Computed values

LAK gives tetragonal Hf2CB (P4/nmm) a volume per atom of 13 Å³ per atom.
SG4 gives cubic AuZnIn (F-43m) a volume per atom of 20 Å³ per atom.
r2SCAN+D3(BJ) predicts that rhombohedral In2Sb2S3Se3 (R3m) (+1% (0001) biaxial strain) has a volume per atom of 25 Å³ per atom.
PET-MAD-S 1.6 (machine-learned potential) predicts that tetragonal Ca2AuIn (P4/mmm) has a volume per atom of 26 Å³ per atom.
PET-OMAD-S (machine-learned potential) gives Al5P2As2Sb (I-4m2) a volume per atom of 23 Å³ per atom.
EAM (force field) gives orthorhombic PtCu3 (Cmmm) (remark: doubtful: it relaxed to a cell whose proportions differ from the given one's by over 8%) a volume per atom of 12 Å³ per atom.
MACE-MPA-0 (machine-learned potential) gives Cu3InSb (P-6m2) a volume per atom of 18 Å³ per atom.
r2SCAN+rVV10 gives cubic NbMo2 (Fd-3m) a volume per atom of 17 Å³ per atom.
r²SCAN gives Tl2SeI4 (I4/mmm) a volume per atom of 42 Å³ per atom.
optB88-vdW predicts that AsSeCl (P21/m) has a volume per atom of 25 Å³ per atom.
HSE12 predicts that cubic Zr6PdIn (Pm-3) has a volume per atom of 21 Å³ per atom.
PET-OMat-S (machine-learned potential) gives tetragonal CsNaOsO4 (I-4) (-1.5% (100) biaxial strain) a volume per atom of 24 Å³ per atom.
PBEsol gives tetragonal FePtPdNi5 (P4/mmm) a volume per atom of 12 Å³ per atom.
SevenNet-0 (machine-learned potential) predicts that trigonal In2PAs (P3m1) (+1.2% (0001) biaxial strain) has a volume per atom of 28 Å³ per atom.
PET-OMat-S (machine-learned potential) predicts that cubic MoCr2Al (Fm-3m) has a volume per atom of 14 Å³ per atom.
TM gives tetragonal Rb2AgCl7 (I4/mmm) a volume per atom of 29 Å³ per atom.
HSE06 predicts that trigonal TaNb3CN3 (P3m1) has a volume per atom of 13 Å³ per atom.
r²SCAN gives trigonal Ba2SH2 (P-3m1) a volume per atom of 26 Å³ per atom.
r²SCAN gives tetragonal SrGeN2 (I-42d) a volume per atom of 14 Å³ per atom.
r²SCAN predicts that orthorhombic Rb2K2SeS (Pmn2_1) has a volume per atom of 34 Å³ per atom.
Stillinger-Weber (force field) predicts that HgCd3Te4 (Amm2) has a volume per atom of 34 Å³ per atom.
HSE06 gives In4NP3 (R3m) a volume per atom of 23 Å³ per atom.
PET-OMAD-S (machine-learned potential) gives monoclinic AlScIn2N4 (P2/m) a volume per atom of 11 Å³ per atom.
r²SCAN predicts that orthorhombic TaNbMo8 (Cmmm) has a volume per atom of 16 Å³ per atom.
GAM predicts that monoclinic Na2CN2 (C2/m) has a volume per atom of 14 Å³ per atom.
PBEsol predicts that K2TlTaSe4 (I-42m) (-2.4% biaxial strain in the (001) plane) has a volume per atom of 29 Å³ per atom.
r²SCAN gives tetragonal In5GaS8 (I-4) (at 4 gigapascals) a volume per atom of 21 Å³ per atom.
HSE06 gives trigonal CdHg2ZnTe4 (P3m1) a volume per atom of 34 Å³ per atom.
PBEsol gives rhombohedral CsNaLiSb (R3m) a volume per atom of 37 Å³ per atom.
r²SCAN gives Zr3Ir6Fe2Co (C2/m) (remark: doubtful: the cell isn't fully relaxed) a volume per atom of 15 Å³ per atom.
r2SCAN+D3(BJ) predicts that hawleyite (CdS) (uniaxial strain ε = -1% along [001]) has a volume per atom of 25 Å³ per atom. Measurements on unstrained CdS (F-43m) find a volume of 24.81 Å³/atom (diffraction).
HSE06 predicts that tetragonal GeS2 (P4_2/mnm) has a volume per atom of 20 Å³ per atom. Experiment gives GeS2 (I-42d) a volume of 22.88 Å³/atom (diffraction).